Computed values

When GeBr3 [R-3] is calculated with evGW0@r2SCAN, the theoretical minimum vertical band gap is 5.790 eV.
We ran r2SCAN+rVV10 on perfluoropentacene [#14] (-2% biaxial strain in the (010) plane) and found that its theoretical minimum vertical band gap is 0.481 eV. In the lab, C22F14 (P21/c) shows an optical gap of 1.78 eV (film, spectroscopic ellipsometry).
When MgCd5S4Te2 [#156] is calculated with hybrid DFT (HSE06), the theoretical minimum vertical band gap is 0.796 eV and the hole eff. mass (directional harmonic avg.) is 0.359 m_e.
When CsLaSTe [R3m] (-1.2% biaxial strain in the (0001) plane) is calculated with DFT (r2SCAN), the theoretical minimum vertical band gap is 2.316 eV.
We ran evGW0@r2SCAN on Ta3NbO10 [#1] (+3% uniaxial strain along [100]) and found that its theoretical minimum vertical band gap is 4.843 eV.
We ran WC on GeSi5 [#155] and found that its theoretical minimum vertical band gap is 0.761 eV.
When indium(III) telluride [#44] is calculated with HSE06+D3(BJ), the theoretical minimum vertical band gap is 0.981 eV. When In2Te3 (F-43m) is measured, the smallest direct gap is 1.14 eV (298 K).
When Tl2H4AsPO8 [#5] (on the lattice of Cs2H4AsPO8) is calculated with hybrid DFT (HSE06), the theoretical minimum vertical band gap is 5.800 eV.
We ran HLE17 on AgSnGaF6 [#143] (+1.5% biaxial strain in the (0001) plane) and found that its theoretical minimum vertical band gap is 5.113 eV.
When Ge2S3Se [#8] is calculated with GW (G0W0 from HSE06), the theoretical minimum vertical band gap is 3.893 eV.
When C6H2B2Cl2O4 [#2] (at 2 GPa) is calculated with PBEsol+D3(BJ), the theoretical minimum vertical band gap is 3.367 eV.
We ran M05 on Ba2PdS [R-3m] (on the lattice of Ba2PdSe) and found that its theoretical minimum vertical band gap is 1.783 eV.
When C2H18ZnN2O12S2 [#2] (at 1 GPa) is calculated with GW (G0W0 from r2SCAN), the theoretical minimum vertical band gap is 8.741 eV.
We ran hybrid DFT (HSE06) on pavonite (AgBi3S5) (+1.5% biaxial strain in the (100) plane) and found that its theoretical minimum vertical band gap is 1.131 eV. Experimentally, unstrained AgBi3S5 (C2/m) has a band gap of 0.6 eV (polycrystal, 295 K, diffuse reflectance absorption edge).
When C10H8N2S2 [#14] (at 1 GPa) is calculated with PBEsol+D3, the theoretical minimum vertical band gap is 2.985 eV.
When TlSnSbBr6 [P312] (-3.6% biaxial strain in the (0001) plane) is calculated with DD-r2SCANH, the theoretical minimum vertical band gap is 3.275 eV.